DFT results

| Formula | Space group | Case | lab value | Theory | Remark | Result |
|---|---|---|---|---|---|---|
| Mn2GeI6 | - | nanosheet | - | r2SCAN | - | electron affinity χ 3.5 eV |
| orthorhombic Sc2SiGeO7 | #74 | - | - | WC | - | harmonic average of the effective mass of holes over crystal directions 1.660 m_0 |
| orthorhombic HgP2 | #33 | (100) facet, 9.8 Å film | - | HISS | - | electron affinity χ 3.3 eV |
| tetragonal BaNb4O6 | #123 | substitutional silver on the niobium site (5-fold site), 1 in 16 | - | PET-OMAD-S (machine-learned potential) | - | energy of substitution 4.1 eV |
| cubic Ba2AuP | #225 | (110) facet, 8.3 Å film | - | HSE03 | doubtful: it includes the strain energy of another functional's geometry | surface energy 0.5 J m⁻² |
| Ta3S2 | I4/mmm | - | - | r2SCAN+D3(BJ) | doubtful | electronic density of states near the Fermi level (within about 0.4 eV) 0.511 states/eV per atom |
| tetragonal SrCaAg | #107 | (100) facet, 5.7 Å film | - | r2SCAN | - | theoretical band-gap energy 0.0 eV |
| ZrTiSe4 | P2/m | - | - | optPBE-vdW | - | electronic density of states near the Fermi level (within about 0.4 eV) 0.295 states/eV per atom |
| cubic BaAgAlH6 | #216 | neutral aluminum self-interstitial, 36-atom cell, from the pure elements | - | MACE-MPA-0 (machine-learned potential) | - | formation energy 1.0 eV |
| orthorhombic Ca2Ni2GaC | #71 | - | - | HSE06 | - | electronic density of states near the Fermi level (within about 0.4 eV) 0.300 states/eV per atom |
| tetragonal LaY4Al5 | #123 | (101) facet, 10.6 Å film | - | rev-vdW-DF2 | - | workfunction 3.6 eV |
| cubic ScZr3O | #221 | substitutional bismuth on the scandium site, 1 in 8 | - | PBEsol | - | electronic density of states near the Fermi level (within about 0.4 eV) 0.987 states/eV per atom |
| tetragonal SrIr2Si2 | #139 | (100) facet, 8.2 Å film | - | PBEsol | - | electronic density of states near the Fermi level (within about 0.2 eV) 0.413 states/eV per atom |
| ZrRuCoGa | F-43m | - | - | HSE06 | - | electronic density of states near the Fermi level (within about 0.4 eV) 0.058 states/eV per atom |
| orthorhombic Sn3ZnO4 | #38 | nanosheet, 3 layers | - | BEEF-vdW | doubtful | ionization energy 4.2 eV |
| orthorhombic InCrS3 | #36 | - | - | r2SCAN+rVV10 | - | average electron effective mass 1.08 m_0 |
| Ru3Pd2Ni3Ge8 | Pm | - | - | r2SCAN+rVV10 | - | electronic density of states near the Fermi level (within about 0.4 eV) 0.281 states/eV per atom |
| rhombohedral Sr3V2O8 | #166 | substitutional bromine on the oxygen site (2-fold site), 1 in 16 | undoped Sr3V2O8 (R-3m): band gap 3.75 eV (powder, UV-vis diffuse reflectance) | AM05 | doubtful: the cell's symmetry or starting geometry may have kept it from a lower structure | theoretical largest energy gap near the Fermi level 3.196 eV; theoretical highest occupied to lowest unoccupied eigenvalue gap 0.000 eV |
| ZrRh2 | - | (100) surface slab, about 11 Å thick, with Pt for the outermost Rh | - | PBEsol | - | average nearest-neighbour interatomic distance 2.651 Å; geometric thickness (center to center of the outermost atoms) 9.832 Å; distance from a substituted site to the nearest host atom in the film 2.668 Å |
| Zr4RuN2 | Cmcm | Sc substituting for Zr (next to 2 N and 2 Ru), 1 in 16 | - | BEEF-vdW | doubtful: it includes the strain energy of another functional's geometry | energy of substitution 0.2 eV |
| Co5NiAl2 | Amm2 | - | - | PBEsol | - | unit-cell parameter a 4.038 Å; unit-cell edge length b 4.946 Å; lattice parameter c 8.760 Å; volumetric mass density 7.731 g cm⁻³; average nearest-neighbour interatomic distance 2.437 Å; mean bond length at the Ni site for 12-fold coordination 2.494 Å |
| Fe | Fm-3m | - | - | r2SCAN | - | electronic density of states near the Fermi level (within about 0.2 eV) 0.778 states/eV per atom; ⟨vF⟩ 4.083 10⁵ m/s; degree of spin polarisation around EF -69.05 % |
| tetragonal Rh2AgZn3 | #123 | (101) facet, 11.5 Å film | - | r2SCAN | - | surface energy 1.8 J m⁻² |
| Ti6Al2O | P-3m1 | (0001) surface, 9.3 Å film | - | r2SCAN | - | workfunction 4.5 eV |
| monoclinic K2CeAg2S4 | #12 | - | - | PET-OMat-S (machine-learned potential) | - | E_f -1.1 eV atom⁻¹ |
| monoclinic Tl2PbZrS4 | #15 | neutral lithium interstitial, 32-atom cell, from the pure elements | - | r2SCAN+SOC | doubtful: it includes the strain energy of another functional's geometry | formation energy -0.1 eV |
| orthorhombic V4Ni2P3 | #38 | - | - | r2SCAN | - | E_f -0.8 eV atom⁻¹ |
| hexagonal BaRh2In9 | #191 | substitutional palladium on the rhodium site, 1 in 4 | - | PBEsol | - | energy of substitution 0.3 eV |
| Mg4La2PtCu | Amm2 | (010) surface, 10.8 Å film | - | PET-OMAD-S (machine-learned potential) | - | surface energy 0.8 J m⁻² |
| hexagonal Sr3RhIn3Sn2 | #189 | (10-10) facet, 13.3 Å film | - | r2SCAN | - | electronic density of states near the Fermi level (within about 0.2 eV) 0.619 states/eV per atom |
| monoclinic ordered Sn0.25Si0.25Ge0.5 | #6 | - | - | LC-ωPBE | - | theoretical largest energy gap near the Fermi level 4.022 eV; theoretical highest occupied to lowest unoccupied eigenvalue gap 4.022 eV |
| tetragonal Cs2AgCl7 | #139 | (010) facet, 11.3 Å film | - | r2SCAN | - | surface energy 0.1 J m⁻² |